Crystal & Space group & Case & Theory & Result & measured \\
\hline
Ti2Te3 & P-31c & +1.6% uniaxial strain along [0001], other dimensions held & DFT-LDA & density of states within about 0.4 eV of the Fermi energy 0.857 states/eV per atom & - \\
wurtzite indium mononitride & P6₃mc & - & GFN1-xTB (tight binding) & G_VRH 28.56 GPa; E_VRH 76.23 GPa; c11 118.8 GPa; c12 57.00 GPa; c13 52.36 GPa; c33 131.1 GPa & C12 104 GPa (wurtzite, 300 K); InN (P63mc): C11 225 GPa (film, grazing-incidence inelastic x-ray scattering), C13 108 GPa (film, grazing-incidence inelastic x-ray scattering), C33 265 GPa (film, grazing-incidence inelastic x-ray scattering) \\
CdLa₂Pb & Amm2 & - & PET-OMat-S (machine-learned potential) & formation energy per atom -0.46 eV atom⁻¹ & - \\
BCoFe & Ima2 & - & DFT (PBEsol) & lattice parameter along the a axis 4.147 Å; b 4.976 Å; c-axis length 4.968 Å; density 8.136 g/cm³; average nearest-neighbor distance ⟨dNN⟩ 2.104 Å; minimum distance from B to its nearest neighbors 2.074 Å & - \\